Crystal  Space group  Case  Method  Remark  Result  lab value
ordered In0.5Ga0.5Se  No. 160  uniaxial strain ε = +4.5% along [1-100]  rev-vdW-DF2  -  energy relative to the unstrained cell 9.916 meV/atom; uniaxial stress, positive in tension 2.594 GPa  -
WC-type tantalum monoarsenide  -  -  PET-MAD-S 1.6 (machine-learned potential)  without LO-TO splitting  top optical phonon 253 cm⁻¹  TaAs (I41md): highest zone-centre phonon 261 cm⁻¹ (at room temperature, by polarised Raman scattering, on a single crystal)
BiSbSeTe2  No. 12  C2/m ordering, 67% unlike pairs  PBEsol+D3(BJ)  -  energy relative to the C2/m order with 56% unlike pairs 1.144 meV/atom  -
Sc2YInO6  R3  +1% biaxial strain in the (0001) plane  LDA  doubtful  hole mass (harmonic mean over directions) 1.279 m_e  -
InGa2Sb3  No. 119  under biaxial strain of +1.2% in the (100) plane  r2SCAN  -  volume 31.5 Å³ per atom  -
CaAg5  No. 191  -  MACE-MPA-0 (machine-learned potential)  -  energy of formation -0.17 eV per atom  -
carbon (C)  -  sheet, εxx = +3%, other strain components zero, x ∥ shortest lattice vector  LDA  -  energy relative to the unstrained cell 25.00 meV/atom; uniaxial stress, positive in tension 10.06 N/m  -
ordered InP0.8As0.2  No. 160  -  GFN1-xTB (tight binding)  without LO-TO splitting  top optical phonon 349 cm⁻¹  -
rock-salt LiBr  Fm-3m  at 0.5 GPa  HSE06  -  computed smallest direct gap 6.306 eV  LiBr (NaCl structure, Fm-3m) at ambient pressure: band gap 7.6 eV
CaPd2Si2  No. 139  cell parameters taken from YPd2Si2  PBE  -  density of states within about 0.2 eV of the Fermi level 0.533 states/eV per atom; Drude plasma energy (mean over directions) 4.989 eV; Drude plasma energy (in the basal plane) 4.851 eV; Drude plasma energy (along c) 5.253 eV; resistivity times mean free path, ρλ (mean over directions) 11.22 10⁻¹⁶ Ω m²; resistivity times mean free path, ρλ (in the basal plane) 10.96 10⁻¹⁶ Ω m²  -
LiNaO  No. 139  -  HSE06  -  computed band gap 1.46 eV  -
ordered In0.5Ga0.5S  No. 160  -  LDA  -  elastic constant C13 16.47 GPa; elastic constant C33 44.33 GPa; elastic constant C44 15.63 GPa  -
MgAg6P4  No. 187  -  MACE-MPA-0 (machine-learned potential)  -  bulk modulus 79 GPa  -
CuCo5O8  No. 216  -  PBEsol  -  density 6.260 g/cm³; mean distance to the nearest neighbour 1.898 Å; lattice constant a 8.020 Å; mean distance from the O site to its 4 nearest neighbours 1.908 Å  -
TaW4  Fmmm  -  EAM (force field)  without LO-TO splitting  top optical phonon 225 cm⁻¹  -
ordered In0.6Ga0.4As0.4Sb0.6  No. 8  uniaxial strain ε = -1.5% along [100]  SevenNet-l3i5 (machine-learned potential)  -  volume 30.8 Å³ per atom  -
ordered Cd0.25Mg0.75S0.75Se0.25  No. 156  -  PET-MAD-S 1.6+D3(BJ) (machine-learned potential)  -  shear modulus (Hill average) 18.63 GPa; Young's modulus (Hill average) 50.44 GPa; elastic constant C11 83.74 GPa; elastic constant C12 48.61 GPa; elastic constant C13 40.04 GPa; elastic constant C33 92.51 GPa  -
AuSn2  Fm-3m  -  PBEsol  -  density 9.683 g/cm³; mean distance to the nearest neighbour 2.892 Å; lattice constant a 6.679 Å; mean distance from the Au site to its 8 nearest neighbours 2.892 Å  AuSn2 (Pbca): density 10.168 g/cm³ (296.9 K, specific gravity of alloy at this composition)
CSi3  P3m1  -1.2% biaxial strain in the (0001) plane  PBE  -  density of states within about 0.2 eV of the Fermi level 0.209 states/eV per atom; energy relative to the unstrained cell 3.172 meV/atom; mean in-plane stress, positive in tension -2.277 GPa  -
PbIn2ZrO6  No. 155  -  r2SCAN  -  volume 13.6 Å³ per atom  -
plumbous chloride (PbCl2)  -  sheet  PBEsol  -  ionization potential 7.23 eV  -
cubic CsSnI3  Pm-3m  -  PBEsol  -  energy of formation -1.12 eV per atom  -
Y2VAs2O2  No. 187  under 2.5 GPa  PBEsol  -  net moment 0.27 μB per atom  -
CdSnNSb  No. 156  -  PET-OMat-S (machine-learned potential)  -  elastic constant C44 7.04 GPa  -
AgIn  Pm  +0.8% biaxial strain in the (001) plane  SevenNet-l3i5 (machine-learned potential)  -  energy relative to the unstrained cell 0.262 meV/atom; mean in-plane stress, positive in tension 0.239 GPa  -
Rb2PdC2  P-3m1  on the lattice of K2PdC2  LDA  without LO-TO splitting  top optical phonon 1888 cm⁻¹  -
Ca2Cr2O5  Pbam  -  optB88-vdW  not the ground state  computed band gap 0.00 eV  -
rock-salt yttrium monobismuthide  -  -  PBEsol  -  bulk modulus 60 GPa  -
4H-carborundum  -  -2.4% equibiaxial strain in (0001), other strain components zero  GW (G₀W₀@PBE)  -  computed band gap 2.91 eV  unstrained SiC (4H, P63mc): band gap 3.27 eV (298 K)
Li4Sr  No. 194  uniaxial strain ε = -1.2% along [0001]  WC  -  density of states within about 0.4 eV of the Fermi level 0.614 states/eV per atom  -
face-centered cubic molybdenum  -  -  PBE  doubtful: the cell is unstable against strain in DFT  elastic constant C11 109.2 GPa; elastic constant C12 303.0 GPa; elastic constant C44 -5.48 GPa  -
NbMoN2  No. 187  under 5 GPa  PBEsol  -  lowest optical phonon at the zone centre (negative if imaginary) 190.6 cm⁻¹  -